[r²SCAN] Ba1 Mn1 O6 Sn1 Sr1 (P3m1): net moment = 0.30 μB per atom
[PBE] Hf1 N3 Ti1 Zr1 (Imm2), (0 1 0) slab, slab thickness = 8.9 Å: work function = 2.29 eV
[r2SCAN+D3(BJ)] hexagonal antiperovskite BiBa3N: energy of formation = -1.10 eV per atom
[HSE06] Al2 As1 P1 (P3m1), neutral antisite As on the P sublattice, biaxially strained by +1.2% in the (0001) plane, cell of 36 atoms: calculated gap between filled and empty levels = 2.520 eV
[r2SCAN+rVV10] Ge1 S1 Sb2 Te3 (R3m), Bi on the Ge site, 1/4 substitution: lattice constant a = 4.203 Å, lattice constant c = 40.91 Å, mean distance from the doped site to its 3 nearest neighbours = 2.985 Å, change in volume per atom = 2.255 %
[PBEsol] 4H-Au, (0001) slab, slab thickness = 7.2 Å: work function = 5.31 eV [lab value: Au (Fm-3m): work function = 5.3 eV]
[PET-OMat-S+D3(BJ) (machine-learned potential)] In3GaSe2S2 (P3m1), Al substituting for Ga, under -3% of biaxial strain in the (0001) plane, 1 in 4: substitution energy = -0.24 eV
[PBEsol] HfZrO4 (P212121): energy of mixing from HfO2 and ZrO2 in the Pbca structure = 0.869 meV/atom
[PBEsol+D3(BJ)] Sb2STe2 (R3m), sheet, 2 layers: calculated smallest direct gap = 0.363 eV
[optB86b-vdW] 4Hb-TaSe2, freestanding sheet, number of layers: 1: work function = 4.82 eV
[PBEsol] LaCuO3 (R-3c): lattice constant a = 5.477 Å, lattice constant c = 13.05 Å, density = 7.360 g/cm³, mean distance to the nearest neighbour = 2.042 Å, shortest distance between two atoms = 1.941 Å [lab value: a = 5.499, c = 13.217 Å (diffraction)]
[PBE+D3(BJ)] 4H-CdI2 (P63mc), Te on the I site (site 1 of 2), 1/16 substitution: largest spin moment on one atom = 0.298 μB
[PBE] Li1 Sb1 Zn1 (P63mc), (11-20) slab, slab thickness = 4.3 Å: ionization potential = 4.16 eV
[PBE] Ti (Fm-3m), (0 0 1) slab, slab thickness = 18.3 Å: work function = 3.78 eV [lab value: Ti (P63/mmc): work function = 4.14 eV (mean of literature values, contact potential)]
[PBEsol] Al1 N2 Sc1 (Cmmm), neutral N vacancy (next to 2 Al and 4 Sc), biaxially strained by +1.6% in the (110) plane ({100} in cubic notation), cell of 32 atoms, elemental reference states: defect formation energy = 3.68 eV
[PET-MAD-S 1.6 (machine-learned potential)] Ge4 Pt1 (P4/nbm): volume = 17.9 Å³ per atom
[PBEsol] Nb1 S2 (P42/mnm), (0 0 1) slab, slab thickness = 4.9 Å: mean distance to the nearest neighbour = 2.362 Å, distance between the film's outermost nuclei = 3.356 Å, shortest distance between two atoms = 2.286 Å
[PBE0@PBE] HfZr3O8 (Amm2), neutral Zr vacancy (site 2 of 2), 24-atom cell: calculated widest gap near the Fermi level = 3.298 eV, calculated gap between filled and empty levels = 2.207 eV, net spin moment of the cell = 4 μB, largest spin moment on one atom = 0.416 μB
[revPBE+D3(BJ)] delafossite CuInO2, (10-10) slab, slab thickness = 3.9 Å: work function = 5.50 eV
[PBE] Mo1 N2 Ti1 (P-3m1) (remark: doubtful: it includes the strain energy of another functional's geometry): energy of formation = -0.98 eV per atom
[PBEsol+U] half-Heusler ScNiSb (F-43m), (1 1 0) slab, slab thickness = 14.9 Å (remark: doubtful: it includes the strain energy of another functional's geometry): surface energy = 1.56 J/m²
[HSE06@PBE] HgSO4, Au substituting for Hg in a sheet, 1 in 4: ionization potential = 8.08 eV
[r2SCAN+D3(BJ)-ATM] Al2 Ga1 In1 Sb4 (P-4m2), Ge on the Sb site (next to 2 Al and 2 In), 6.25% Ge-doped: calculated widest gap near the Fermi level = 0.640 eV, calculated gap between filled and empty levels = 0.000 eV
[r²SCAN] O2 Ta1 (I41/amd), (1 1 0) slab, slab thickness = 5.7 Å: work function = 3.67 eV
[r²SCAN] Al2 Ga1 In1 O6 (R3), neutral antisite Ga on the Al sublattice (site 2 of 2), 40-atom simulation cell, with respect to the elemental phases (remark: doubtful: it includes the strain energy of another functional's geometry): defect formation energy = 3.02 eV
[LDA] WSSe (P-3m1), sheet, 3 layers: mean electron mass = 0.55 electron masses
[PBE] Ag1 Ca1 (Cmcm), Ga on the Ag site, 1/12 substitution: density of states within about 0.4 eV of the Fermi level = 0.594 states/eV per atom
[SCAN] Cr2 S3 (R-3), neutral B interstitial, 30 atoms per supercell: largest spin moment on one atom = 2.928 μB
[rVV10] In2 S1 Se1 (R3m), freestanding sheet, number of layers: 1: energy of formation = -0.47 eV per atom
[SevenNet-l3i5 (machine-learned potential)] Ba1 Bi2 Mg2 (P-3m1), neutral F interstitial, (0001) biaxial strain ε = +1.5%, 30-atom cell, relative to the pure elements: defect formation energy = -4.14 eV
[PBEsol] Hf2 N3 Nb1 (Immm), (0 0 1) slab, slab thickness = 19.0 Å: surface energy = 2.95 J/m²
[MACE-MPA-0 (machine-learned potential)] C3 Ge1 Si4 (Amm2), Sb on the Ge site, 1/4 substitution: substitution energy = 1.59 eV